First-principles data

Calculations on alpha-quartz silica with non-SCC DFTB (tight binding) yield a mean atomic volume of 12.3 Å3/atom. As measured, SiO2 (P3221) has a volume of 12.62 Å³/atom (diffraction).
Calculations on ordered MnSe0.5Te0.5 (space group P-6m2, no. 187) with PBE yield a mean atomic volume of 21.1 Å3/atom.
With PBE, we obtain for wurtzite cadmium telluride a mean atomic volume of 35.9 Å3/atom. In experiments on CdTe (F-43m), the volume is 34.01 Å³/atom (diffraction).
Calculations on TiMoSi4 (space group Amm2, no. 38) ((001)-plane biaxial strain: +1%) with PBE yield a mean atomic volume of 14.4 Å3/atom.
Calculations on AgHgIn6 (space group P-6m2, no. 187) with PBEsol yield a mean atomic volume of 23.9 Å3/atom.
With revPBE, we obtain for TlCl (space group Fm-3m) a mean atomic volume of 37.6 Å3/atom. Experimentally, TlCl (Pm-3m) has a volume of 29.68 Å³/atom (diffraction).
With rigid-ion Morse (force field), we obtain for rhombohedral BaTiO3 (space group R3m) (-0.8% uniaxial strain along [0001]) (remark: doubtful) a mean atomic volume of 12.8 Å3/atom. As measured, unstrained BaTiO3 (R3m) has a volume of 12.84 Å³/atom (diffraction).
Calculations on tungsten digermanide (WGe2) (space group I4/mmm, no. 139) with PET-MAD-S 1.6 (machine-learned potential) yield a mean atomic volume of 15.0 Å3/atom.
With PET-OMat-S (machine-learned potential), we obtain for ThGeO4 (space group I41/a) (+1.5% biaxial strain in the (001) plane) a mean atomic volume of 13.2 Å3/atom. In the lab, unstrained ThGeO4 (I41/amd) shows a volume of 14.24 Å³/atom (diffraction).
With PET-OMat-S (machine-learned potential), we obtain for Mo3PdPt2Si3 (space group P3m1) a mean atomic volume of 17.5 Å3/atom.
Calculations on calcium fluoride (CaF2) (space group Fm-3m, no. 225) ((001)-plane biaxial strain: +2.4%) with rev-vdW-DF2 yield a mean atomic volume of 14.2 Å3/atom. Experimentally, unstrained CaF2 (Fm-3m) has a volume of 13.59 Å³/atom (diffraction).
Calculations on ordered In0.5Ga0.5Sb (space group P3m1, no. 156) ((0001)-plane biaxial strain: +1%) with CHGNet 0.3.0 (machine-learned potential) yield a mean atomic volume of 33.4 Å3/atom.
With PBE+D3(BJ), we obtain for CaSe2 (space group I4/mmm, no. 139) a mean atomic volume of 25.2 Å3/atom.
With AM05, we obtain for NiCu3 (space group Cmmm, no. 65) (P = 1.5 GPa) a mean atomic volume of 10.9 Å3/atom.
Calculations on SnSi4Ge5 (space group Cm) (-3% uniaxial strain along [001]) with PBEsol yield a mean atomic volume of 22.1 Å3/atom.
Calculations on gold (Au) (space group C2/m, no. 12) with PBE yield a mean atomic volume of 18.1 Å3/atom. In the lab, Au (Fm-3m) shows a volume of 16.96 Å³/atom (diffraction).